First-principles data

Compound; Space group; System; Functional; Remark; Result; measured
h-boron nitride; P63/mmc; (0001)-plane biaxial strain: +1.5%, cell clamped out of plane; rev-vdW-DF2; without LO-TO splitting; highest phonon wavenumber at q = 0 (without LO–TO splitting) 1265 cm⁻¹; unstrained BN (hexagonal, P63/mmc): highest zone-centre phonon = 1370 cm⁻¹ (Lorentz oscillator parameters from literature infrared data)
SnGe4Te5; Cm; -; LDA; -; atomic volume 27.0 Å³ per atom; -
W3Mo3B2P2; Amm2; -1% equibiaxial strain in (001); PBE; -; atomic volume 12.9 Å³ per atom; -
zinc telluride; -; -; LDA; -; calculated energy band gap 1.29 eV; band gap = 2.26 eV (298 K)
anatase titania; -; (100)-plane biaxial strain: +1.6%, cell clamped out of plane; LDA; -; calculated energy band gap 2.04 eV; unstrained TiO2 (anatase, I41/amd): band gap = 3.2 eV
corundum-type indium sesquioxide; -; +3% [1-100]/[0001] shear strain; r2SCAN; -; "ΔE vs. the undeformed cell 2.357 meV/atom; tangential stress 1.960 GPa"; -
Au3In; Pm-3m; -; PBEsol; -; "ρ 16.34 g/cm^3; mean distance to the closest neighbouring atom 2.938 angstrom; unit-cell parameter a 4.155 angstrom; mean distance d_avg of the 12 nearest atoms from the Au site 2.938 angstrom"; -
antiperovskite Sc3TlC; -; -; PET-OMat-S (machine-learned potential); -; incompressibility 94 GPa; -